revPBE run on YAlO3 in R-3, pressure: 2 GPa finished: cell volume per atom = 11.6 Å3/atom [measured: YAlO3 (P63/mmc) at ambient pressure: volume = 12.34 Å³/atom (diffraction)]
PET-OMat-S (machine-learned potential) run on CuAl3 in Cmmm finished: cell volume per atom = 15.0 Å3/atom
GGA-PBEsol run on calcite-type GaBO3 finished: cell volume per atom = 8.6 Å3/atom [measured: volume = 8.53 Å³/atom (100 K, diffraction)]
PET-OMat-S (machine-learned potential) run on Sr2MnReBi4 in I-4m2 finished: cell volume per atom = 28.7 Å3/atom
rev-vdW-DF2 run on SnReS3Se in P3m1 finished: cell volume per atom = 21.3 Å3/atom
GGA-PBEsol run on Al3InN4 in I4/mmm, -1.2% strain applied along the [001] axis finished: cell volume per atom = 9.5 Å3/atom
GFN1-xTB (tight binding) run on alpha-Si3N4 in P31c finished: cell volume per atom = 11.4 Å3/atom [measured: volume = 10.49 Å³/atom (diffraction)]
GGA-PBE run on In5Al2Sb7 in R3m finished: cell volume per atom = 34.9 Å3/atom
rev-vdW-DF2 run on WTiS3Se in P3m1 finished: cell volume per atom = 18.9 Å3/atom
CHGNet 0.3.0 (machine-learned potential) run on Mn3OF5 in P-1 (remark: not the ground state) finished: cell volume per atom = 12.9 Å3/atom
SevenNet-0+D3(BJ) (machine-learned potential) run on LaPb2NbO6 in Amm2 finished: cell volume per atom = 17.8 Å3/atom
r²SCAN run on rutile HfO2 finished: cell volume per atom = 12.4 Å3/atom [measured: HfO2 (P21/c): volume = 11.53 Å³/atom (diffraction)]
PET-OMat-S (machine-learned potential) run on FePdNi2 in P4/mmm finished: cell volume per atom = 12.3 Å3/atom
GGA-PBE run on MnB4 in Pnnm, alternating spin-up and spin-down (001) planes finished: cell volume per atom = 7.3 Å3/atom [measured: MnB4 (C2/m): volume = 7.33 Å³/atom (diffraction)]
GGA-PBE run on rock-salt ScS, +1.5% biaxial strain parallel to (111) finished: cell volume per atom = 18.0 Å3/atom [measured: unstrained ScS (Fm-3m): volume = 17.23 Å³/atom (diffraction)]
GGA-PBEsol run on spinel Y2CdS4, +1.5% biaxial strain parallel to (001) finished: cell volume per atom = 24.9 Å3/atom
EAM (force field) run on NiCo5Pd2 in P3m1, -1.5% biaxial strain parallel to (0001) finished: cell volume per atom = 12.0 Å3/atom
r²SCAN run on Ru2Ni in Fm-3m finished: cell volume per atom = 14.3 Å3/atom
GGA-PBEsol run on NaBiZr2O6 in R3, +1% biaxial strain parallel to (10-10) finished: cell volume per atom = 13.7 Å3/atom
SevenNet-l3i5 (machine-learned potential) run on Ba3CdP2O in P4/mmm finished: cell volume per atom = 32.7 Å3/atom
GGA-PBE run on Mg2HfZrSi2 in P-3m1 finished: cell volume per atom = 18.0 Å3/atom
MACE-MPA-0 (machine-learned potential) run on MgCd3SSe3 in R3m finished: cell volume per atom = 28.4 Å3/atom
GGA-PBEsol run on WPt2Si3 in Pmc21 finished: cell volume per atom = 14.6 Å3/atom
PET-OMat-S (machine-learned potential) run on GeSn2 in P-3m1 finished: cell volume per atom = 32.3 Å3/atom
PBE+D3(BJ) run on WMo3Se4Te4 in P3m1 finished: cell volume per atom = 21.8 Å3/atom
r²SCAN run on TiAl in R-3m finished: cell volume per atom = 16.6 Å3/atom
PET-OMat-S (machine-learned potential) run on GaBAsSb in Pmm2 finished: cell volume per atom = 21.1 Å3/atom
GGA-PBEsol run on CaFe2P2 in I4/mmm finished: cell volume per atom = 13.9 Å3/atom [measured: volume = 14.84 Å³/atom (diffraction)]
PET-OMat-S (machine-learned potential) run on Ti4Nb4Si5Ge3 in Pm finished: cell volume per atom = 16.0 Å3/atom
GGA-PBE run on Cd2SeTe in P3m1, +1.5% biaxial strain parallel to (0001) finished: cell volume per atom = 33.3 Å3/atom
GGA-PBE run on MgZrBi2 in R-3m finished: cell volume per atom = 28.8 Å3/atom
PET-OMAD-S (machine-learned potential) run on TaWReP3 in Cm finished: cell volume per atom = 14.5 Å3/atom